Simulation summary

According to HSE06, Ba2BiSbTe5 in Cmc21 has a calculated band gap of 0.0 eV.

According to HSE06, Nd4O4Se3 in Amm2 (remark: 4f levels left out) has a calculated band gap of 2.2 eV. In experiments on it, the band gap is 1.9 eV (powder, diffuse reflectance).